Calculated properties

Sb2STe2 [R3m] (+2.25% equibiaxial strain in (0001)) was studied in PBE+D3(BJ), where its calculated band gap equals 0.3 eV.
Within mBJ, cubic cesium lead fluoride is found to have a calculated band gap of 3.6 eV.
Mg6N2PSb [P4/mmm] (-2.4% [110] uniaxial strain) was studied in DFT (PBEsol), where its calculated band gap equals 1.1 eV.
LiCuBr2 [P-4m2] (-1.5% equibiaxial strain in (001)) was studied in GW (G0W0 from PBE), where its calculated band gap equals 3.2 eV.
MgZnO2 [R-3m] was studied in HSE06@PBE, where its calculated band gap equals 4.2 eV. In the lab, Mg0.5Zn0.5O (alloy) shows a band gap of 4.5 eV (film).
AgZn3SbO6 [R-3c] was studied in DFT (r2SCAN), where its calculated band gap equals 0.9 eV.
La5LuO9 [R3] was studied in rSCAN, where its calculated band gap equals 4.3 eV.
Within DFT (LDA), IrCuAs2I2 [P21/c] is found to have a calculated band gap of 0.0 eV.
Within hybrid DFT (HSE06), PbSrTi2O6 [P4mm] is found to have a calculated band gap of 3.3 eV. In experiments on Pb0.5Sr0.5TiO3 (alloy), the optical gap is 3.55 eV (film).
Within DFT (LDA), NbWO4 [Cmmm] (+1.2% equibiaxial strain in (001)) is found to have a calculated band gap of 0.0 eV.
Within DFT (PBE), TaCr5N6 [P-6m2] (at 3 GPa) is found to have a calculated band gap of 0.0 eV.
Within GW (G0W0 from PBE), InGaAlP3 [P3m1] (-2.25% [1-100] uniaxial strain) is found to have a calculated band gap of 1.6 eV.
Within DFT (r2SCAN), La2YAl3O9 [Cmmm] is found to have a calculated band gap of 3.7 eV.
Within rSCAN, barium zirconium sulfide (BaZrS3) [P63/mmc] is found to have a calculated band gap of 0.2 eV. Measurements on BaZrS3 (distorted perovskite, Pnma) find a band gap of 1.7 eV (powder, photoluminescence and diffuse reflectance).
In2TeS [Fmmm] (+1% equibiaxial strain in (100)) was studied in DFT (LDA), where its calculated band gap equals 0.0 eV.
Within PBE+D3(BJ), Ga3AlSe6 [Cm] is found to have a calculated band gap of 0.7 eV.
Within DFT (r2SCAN), CsCl-type lead selenide is found to have a calculated band gap of 0.0 eV. Experiment gives PbSe (phase not stated) a band gap of 0.26 eV (298 K, direct, at L, optical absorption).
Ta3VO10 [Pm] was studied in DFT (LDA), where its calculated band gap equals 1.7 eV.
Pb2ZnO3 [C2/m] (in the unit cell of Sn2ZnO3) was studied in DFT (PBEsol), where its calculated band gap equals 1.2 eV.
Within HSE03, Al2PAs [R3m] (in the unit cell of Ga2PAs) is found to have a calculated band gap of 1.8 eV.
CoNi2Cu [C2/m] was studied in DFT (r2SCAN), where its calculated band gap equals 0.0 eV.
ScGaN2 [R-3m] (+1% biaxial strain in the (0001) plane, other dimensions held) was studied in RPBE, where its calculated band gap equals 1.5 eV.
Pb2ZrTiO6 [Pmm2] (-1.5% biaxial strain in the (001) plane) was studied in DFT (PBE), where its calculated band gap equals 2.4 eV.
GeSi4C5 [Cm] (in the unit cell of TaSi4C5) was studied in GFN1-xTB (tight binding), where its calculated band gap equals 1.9 eV.
Within DFT (PBEsol), lead(II) bromide (PbBr2) [P42/mnm] ((001) in-plane biaxial strain of +1%, no out-of-plane cell relaxation) is found to have a calculated band gap of 2.4 eV. In the lab, unstrained PbBr2 (Pnma) shows an optical gap of 3.97 eV (8 K, polarized reflectance).
Within hybrid DFT (HSE06), CaLuScTe2Se2 [P2/m] is found to have a calculated band gap of 1.3 eV.
Within DFT (PBEsol), Ta3Al5 [Pmmm] ((001) in-plane biaxial strain of +2%, no out-of-plane cell relaxation) is found to have a calculated band gap of 0.0 eV.
Within DFT (LDA), GaSc6InN8 [C2/m] is found to have a calculated band gap of 0.5 eV.
Within DFT (LDA), manganese phosphorus trisulfide (MnPS3) [C2/m] (remark: not the ground state) is found to have a calculated band gap of 0.0 eV. In experiments on it, the band gap is 3.0 eV (monoclinic).
TiTaNbN3 [C2] was studied in DFT (PBE), where its calculated band gap equals 0.0 eV.
Within DFT (r2SCAN), Ni2In-type Cu2In (at 10 GPa) is found to have a calculated band gap of 0.0 eV.
Within PBE+D3(BJ), rhombohedral bismuth(III) selenide (remark: doubtful: the gap is so narrow that the bands may be crossed or inverted) is found to have a calculated band gap of 0.1 eV. In the lab, Bi2Se3 (R-3m) shows a band gap of 0.28 eV (tetradymite type).